1. SiO2 (I4/mcm), B substituting for Si, 1 in 8: PBE+D3(BJ) net spin magnetization integrated over the cell 1 μ_B, max. atomic spin moment ms 0.183 μ_B
2. W2Mo (Fmmm, no. 69), (010) surface, 6.7 Å thin film: PBE work function 4.9 eV
3. HfO2 (P4_2/nmc, no. 137), (100) surface, 3.5 Å thin film: PBE (remark: doubtful: it includes the strain energy of another functional's geometry) E_surf 0.8 J/m²
4. MgGa2GeN4 (Pmm2, no. 25), neutral antisite magnesium on the germanium sublattice (Mg_Ge), simulation box of 32 atoms: PBEsol (remark: doubtful) net spin magnetization integrated over the cell 0.447 μ_B, max. atomic spin moment ms 0.141 μ_B
5. AuCuIn2 (P-3m1, no. 164): PBEsol lattice parameter a 4.215 Å, c 5.207 Å, D_calc 10.16 g/cm^3, mean nearest-neighbour distance 2.655 Å, avg. distance from In to its 6 NNs 2.762 Å
6. Mo3SnTe8 (Pm, no. 6): LDA average DOS within approximately ±0.4 eV of the Fermi level 0.490 states/eV per atom
7. ordered Ta0.5Nb0.5P (Pc, no. 7): PET-OMat-S (machine-learned potential) formation energy per atom -1.0 eV/atom
8. SnSSe (P3m1, no. 156), 2D form, number of layers: 2: optB88-vdW computed band gap 0.8 eV [lab value: SnSSe (alloy, P-3m1): band gap 1.59 eV (nanostructure, diffuse reflectance)]
9. cubic ZrOS: MACE-MPA-0 (machine-learned potential) polycrystalline longitudinal sound velocity 6.518 km/s, polycrystalline shear wave velocity 3.243 km/s, elastic-constant Debye temperature TD 433.1 K
10. ordered AgI0.25Br0.75 (Pm-3m, no. 221): SevenNet-0 (machine-learned potential) formation energy per atom -0.4 eV/atom
11. corundum-type Ga2O3, (0001) surface, 9.0 Å thin film: PBE (remark: doubtful: it includes the strain energy of another functional's geometry) E_surf 1.5 J/m²
12. FeCoSi2 (P2_1, no. 4), (100) surface, 4.4 Å thin film: r²SCAN (remark: doubtful: it includes the strain energy of another functional's geometry) E_surf 2.1 J/m²